Ti$_{2}$Pd$_{3}$Pt$_{3}$ in R$\bar{3}$m (1 + 1 superlattice) was studied in PET-OMAD-S (machine-learned potential), where its average volume per atom equals 15 A^3/atom.
BaLiAgGa in P2/m (1 + 1 superlattice) was studied in DFT-PBEsol, where its average volume per atom equals 25 A^3/atom.
BaPdRuSiGe in C222 (1 + 1 superlattice) was studied in PET-OMAD-S (machine-learned potential), where its average volume per atom equals 20 A^3/atom.
Within MACE-MPA-0 (machine-learned potential), PdNi$_{2}$ in P$\bar{3}$m1 is found to have an average volume per atom of 13 A^3/atom.
TiZnGa in P63/mmc was studied in r2SCAN+D3(BJ)-ATM, where its average volume per atom equals 15 A^3/atom.
Within DFT-r2SCAN, Pb$_{3}$SeSI$_{2}$ in P2/m (2 + 2 superlattice) is found to have an average volume per atom of 37 A^3/atom.
Within DFT-PBEsol, Ag$_{2}$AsPSe$_{2}$ in Pmn2$_{1}$ (2 + 2 superlattice) is found to have an average volume per atom of 23 A^3/atom.
Within DFT-r2SCAN, Sn6TeSe in Pmm2 (2 + 2 superlattice) is found to have an average volume per atom of 29 A^3/atom.
YTaN$_{2}$ in P6$_{3}$/mmc was studied in MACE-MPA-0 (machine-learned potential), where its average volume per atom equals 12 A^3/atom.
Within PET-OMat-S (machine-learned potential), VCuIn in P4/nmm is found to have an average volume per atom of 16 A^3/atom.
Within DFT-r2SCAN, ZrO2 in Pnma is found to have an average volume per atom of 14 A^3/atom. In experiments on ZrO2 (P21/c), the volume is 11.72 Å³/atom (diffraction).
distrontium copper trioxide in Immm was studied in DFT-HSE06, where its average volume per atom equals 14 A^3/atom. Experimentally, it has a volume of 14.54 Å³/atom (diffraction).